Simulation summary

3R-WS2, isolated sheet, 3L; rev-vdW-DF2 (remark: doubtful); ionization potential 5.26 eV [expt.: WS2 (R3m): ionisation energy = 5.74 eV (film, 1 layer)]
Ga5As4Sb (space group Imm2); PET-OMat-S (machine-learned potential); lowest optical phonon at the zone centre (negative if imaginary) 54.01 cm⁻¹
tetragonal Eu1 O2 Sr1(110) surface (space group P4/mmm), film thickness 7.7 Å; r2SCAN; density of states within about 0.2 eV of the Fermi level 0.456 states/eV per atom; spin polarisation near the Fermi level 96.95 %; largest spin moment on one atom 6.690 μB
monoclinic ZnWO4; PBEsol; computed smallest direct gap 2.709 eV
orthorhombic Mn2 S3 Sc1 (space group Immm); PET-OMat-S (machine-learned potential); shear modulus (Hill average) 44.45 GPa; Young's modulus (Hill average) 113.0 GPa; highest zone-centre vibration of the computed cell 301.2 cm⁻¹; energy of mixing from ScS and MnS in the Fm-3m structure -33.23 meV/atom; Poisson's ratio (Hill average) 0.271; longitudinal speed of sound in a polycrystal 5.930 km/s
tetragonal ordered Mg0.5Hg0.5Se (space group P-4m2); HSE06@PBE; computed band gap 1.47 eV
monoclinic As2 Ba1 Ni2(001) surface (space group C2/m), film thickness 3.9 Å; PBE; work function 4.35 eV
cubic Mo1 Ti1(110) surface (space group Pm-3m), film thickness 8.8 Å; PBEsol; work function 4.64 eV
hexagonal ordered Hf0.5Zr0.5(11-20) surface (space group P-6m2), film thickness 6.3 Å; AM05; computed band gap 0.00 eV
orthorhombic ordered In0.5Ga0.5N (space group Pmn21); PBE; volume 13.8 Å³/atom
trigonal Nb1 S2 Se2 W1 (space group P3m1), P substitutional on Se (next to 3 Nb), substitution level 1/8; PBE+D3(BJ); density of states within about 0.4 eV of the Fermi level 0.409 states/eV per atom
Mo1 S1 Te1, isolated sheet; PW91 (remark: doubtful); ionization potential 5.85 eV
rhombohedral F1 Nb1 Sb1(11-20) surface (space group R3m), film thickness 7.6 Å; PBE; density of states within about 0.2 eV of the Fermi level 0.619 states/eV per atom
HfSSe (space group P2/m), Nb substituting for Hf (next to 4 S and 2 Se), under -3% of biaxial strain in the (100) plane ({0001} on the underlying hexagonal axes), 1 in 8; SevenNet-0+D3(BJ) (machine-learned potential); substitution energy 1.91 eV
tetragonal K2 Nb1 O6 Ta1 (space group P4/mmm); HSE06@PBE; computed widest gap near the Fermi level 3.494 eV; computed gap between filled and empty levels 3.494 eV [expt.: KTa0.5Nb0.5O3 (alloy): band gap = 3.6 eV]
orthorhombic Au1 La1 (space group Cmcm), Y substitutional on La, substitution level 1/12; PBEsol; substitution energy -0.13 eV
orthorhombic C1 Si3(100) surface (space group Pmn21), film thickness 8.4 Å; r2SCAN (remark: doubtful: it includes the strain energy of another functional's geometry); surface energy 1.36 J/m2
rhombohedral ordered Si0.875Ge0.125 (space group R3), Sb substitutional on Ge, substitution level 1/4; GFN1-xTB (tight binding); density of states within about 0.4 eV of the Fermi level 0.228 states/eV per atom
cubic Cu2 O1 (space group Pn-3m); PBEsol; formation energy -0.41 eV/atom [expt.: formation enthalpy = -167 kJ/mol (Cu2 O1 type, 298 K)]
IrPtSi2 (space group P21/m), (001) surface, 18.3 Å film; PBE; mean distance to the nearest neighbour 2.413 Å; distance between the film's outermost nuclei 16.86 Å; shortest distance between two atoms 2.392 Å
Mg1 O3 Ti1, (0001) slab, ~9 Å thick, outermost Mg replaced by Sn; LDA; ionization potential 6.06 eV
trigonal ordered InAs0.75Sb0.25(11-20) surface (space group P3m1), film thickness 11.1 Å; PET-OMat-S+D3(BJ) (machine-learned potential); surface energy 0.54 J/m2
cubic ordered BeSe0.25S0.75 (space group P-43m); PBE; highest zone-centre vibration of the computed cell 647.2 cm⁻¹; energy of mixing from BeSe and BeS in the F-43m structure 12.64 meV/atom
orthorhombic Ge1 Si1 V1(110) surface (space group F222), film thickness 6.1 Å; MACE-MPA-0 (machine-learned potential); surface energy 1.57 J/m2
Pb4HfZrTi2O12 (space group Imm2); PBE; volume 14.1 Å³/atom
orthorhombic B1 N1 (space group Fmm2), isolated sheet, 3L; LAK (remark: doubtful: it includes the strain energy of another functional's geometry); cleavage energy 0.13 J/m2
monoclinic ordered Ga0.8Al0.2As (space group Cm); SevenNet-0+D3(BJ) (machine-learned potential); elastic constant C44 24.77 GPa; Poisson's ratio (Hill average) 0.317; Vickers hardness (empirical estimate) 4.189 GPa; longitudinal speed of sound in a polycrystal 4.573 km/s; transverse speed of sound in a polycrystal 2.369 km/s; elastic Debye temperature 278.2 K
CoNiGeSi (space group P21/m); r2SCAN; density of states within about 0.2 eV of the Fermi level 0.261 states/eV per atom
tetragonal BaO2 (space group I4/mmm); r2SCAN; volume 16.6 Å³/atom [expt.: volume = 16.52 Å³/atom (diffraction)]
rhombohedral Ge1 Sb2 Te4 (space group R3m); rVV10; volume 32.8 Å³/atom
ScSbTe3 (space group P2/m), sheet, 3 layers; LDA; electron affinity 5.16 eV
Y2In2Al3GaO12 (space group R3); PBE; electron effective mass 0.35 m_e